Calculated properties

[rVV10] triclinic C₈H₇ClO₂Ru (space group P-1, triclinic): shear modulus (Hill average) = 5.10 GPa, Young's modulus (Hill average) = 13.18 GPa, Poisson's ratio (Hill average) = 0.292
[HSE06 hybrid DFT] monoclinic Ni₄Au₂CuAgPb₈ (space group C2/m, monoclinic), at a pressure of 2 GPa: computed band gap = 0.00 eV
[r2SCAN+D3(BJ)+SOC] rhombohedral O (space group R-3m, rhombohedral), at a pressure of 1.5 GPa: largest spin moment on one atom = 0.834 μB, largest orbital moment on one atom, in size = 0.000 μB
[DFT (PBEsol)] trigonal ordered Mg₀.₅Zn₀.₅MoN₂ (space group P-3m1, trigonal), under uniaxial strain of -3.6% in the [0001] direction, other dimensions fixed: electron effective mass = 0.51 m_e
[PET-OMat-S+D3(BJ) (machine-learned potential)] orthorhombic Cu₂CdSiTe₄ (space group Aem2, orthorhombic): transverse speed of sound in a polycrystal = 1.848 km/s, elastic Debye temperature = 204.8 K
[DSH] beta-CuCNS (space group R3m, rhombohedral), -0.8% strain applied along the [11-20] axis: computed smallest direct gap = 4.824 eV [expt.: CuCNS (rhombohedral beta-CuCNS, R3m): smallest direct gap = 3.84 eV (film, UV-vis absorption)]
[rVV10] C10H24N2NiO6 (space group C2), at 1 GPa (remark: without LO-TO splitting): highest zone-center phonon = 3376 cm-1
[rVV10] C6H2B2Cl2O4 (space group P-1), at 6 GPa: volume = 10.3 Å³/atom [expt.: C6H2B2Cl2O4 (P-1) at ambient pressure: volume = 13.04 Å³/atom (100 K, diffraction)]
[DFT (PBEsol)] orthorhombic Co₅PdAl₆ (space group Cmmm, orthorhombic): magnetic moment = 0.11 μB/atom
[r2SCAN meta-GGA] tetragonal Pt₆NiBi (space group P4/mmm, tetragonal) (remark: doubtful; without LO-TO splitting): highest zone-center phonon = 183 cm-1
[DFT (PBEsol)] hexagonal Hf₃Ti₃GeSi₂ (space group P-62m, hexagonal) (remark: without LO-TO splitting): highest zone-center phonon = 363 cm-1
[PBEsol+DMFT] rhombohedral Sr₃Rh₇Cu₂ (space group R-3m, rhombohedral), at a pressure of 5 GPa: largest lasting moment of a d shell in the paramagnet = 0.138 μB, largest instantaneous moment of a d shell = 1.167 μB, mass enhancement of the quasiparticles = 1.230
[r2SCAN meta-GGA] tetragonal Au₂Ag₃ (space group I4/mmm, tetragonal): density = 13.71 g/cm³, mean distance to the nearest neighbour = 2.904 Å, lattice constant a = 2.908 Å, lattice constant c = 20.56 Å, shortest distance from Au to another atom = 2.908 Å
[PBEsol+U] CrOCl, 2D form, uniaxial strain of -0.5% in the sheet plane, transverse to the shortest primitive vector: magnetic moment = 1.00 μB/atom
[r2SCAN meta-GGA] monoclinic PdCrS₄ (space group P2/m, monoclinic): density of states within about 0.2 eV of the Fermi level = 0.400 states/eV per atom, spin polarisation near the Fermi level = 39.15 %, largest spin moment on one atom = 2.786 μB
[MACE-MPA-0 (machine-learned potential)] rhombohedral CdZn₆Te₇ (space group R3m, rhombohedral): formation energy = -0.49 eV/atom
[PET-OMat-S (machine-learned potential)] tetragonal CoCuO₄ (space group I4₁md, tetragonal): lowest optical phonon at the zone centre (negative if imaginary) = -109.5 cm⁻¹
[rVV10] monoclinic V₂MoTe₆ (space group C2/m, monoclinic), +1.5% strain applied along the [100] axis: density of states within about 0.2 eV of the Fermi level = 0.447 states/eV per atom, energy relative to the unstrained cell = 0.426 meV/atom, uniaxial stress, positive in tension = 0.379 GPa
[PET-OMat-S (machine-learned potential)] tetragonal ordered Cs₀.₅Rb₀.₅CaP (space group P4mm, tetragonal): lowest optical phonon at the zone centre (negative if imaginary) = 48.12 cm⁻¹
[DFT (PBEsol)] Mg2RuAl (space group P63/mmc): computed band gap = 0.00 eV
[PET-MAD-S 1.6 (machine-learned potential)] CsKMg2BiSb (space group Aem2): bulk modulus = 18 GPa
[LAK] tetragonal Ce₂AsCl₂I (space group P4mm, tetragonal), +2% strain applied along the [001] axis: density of states within about 0.2 eV of the Fermi level = 2.078 states/eV per atom, spin polarisation near the Fermi level = 99.08 %, largest spin moment on one atom = 1.101 μB
[DFT (PBEsol)] orthorhombic ordered CdS₀.₂₅Se₀.₂₅Te₀.₅ (space group Pmm2, orthorhombic): volume = 30.2 Å³/atom
[r2SCAN+D3(BJ)] monoclinic ordered As₂Te₁.₅S₁.₅ (space group Cm, monoclinic), +2.4% isotropic strain within the (001) plane: hole mass (harmonic mean over directions) = 0.778 m_e, energy relative to the unstrained cell = 5.716 meV/atom, mean in-plane stress, positive in tension = 1.472 GPa
[r2SCAN meta-GGA] tetragonal CuFeBi (space group P4/nmm, tetragonal), +0.8% strain applied along the [001] axis: magnetic moment = 0.91 μB/atom
[PET-OMat-S (machine-learned potential)] rhombohedral La₃Pt₇Pd₂ (space group R-3m, rhombohedral): lowest optical phonon at the zone centre (negative if imaginary) = 48.67 cm⁻¹
[DFT (PBEsol)] orthorhombic BaIr₂Ga₅ (space group Immm, orthorhombic): bulk modulus = 54 GPa
[HSEsol+SOC] trigonal Ru₂IrO₆ (space group P-3m1, trigonal), -1.6% isotropic strain within the (0001) plane: computed band gap = 0.00 eV
[mBJ] orthorhombic KGaTe₂ (space group Cccm, orthorhombic): electron effective mass = 1.05 m_e
[PET-OMAD-S+D3(BJ) (machine-learned potential)] SnSiSSe3 (space group P21/m) (remark: doubtful: it relaxed to a cell whose proportions differ from the given one's by over 8%): bulk modulus = 46 GPa
[MACE-MPA-0 (machine-learned potential)] orthorhombic BiGa₂AlN₄ (space group Aem2, orthorhombic): shear modulus (Hill average) = 49.14 GPa, Young's modulus (Hill average) = 132.4 GPa, highest zone-centre vibration of the computed cell = 577.4 cm⁻¹, energy relative to the I-4 order = 2.236 meV/atom, Poisson's ratio (Hill average) = 0.347, longitudinal speed of sound in a polycrystal = 5.594 km/s
[HSE06+D3] tetragonal BiOBr, -4.5% biaxial (001) strain at constant perpendicular cell length: onset of strong absorption (10 per μm) = 4.704 eV, reflectance at 589 nm = 17.76 %, refractive index at 589 nm = 2.457, extinction coefficient at 589 nm = 0.000, refractive index at 193 nm = 2.789, extinction coefficient at 193 nm = 1.959 [expt.: BiOBr (layered BiOBr, P4/nmm): refractive index = 2.2 (nanostructure, at 1550 nm, in the basal plane, spectral ellipsometry)]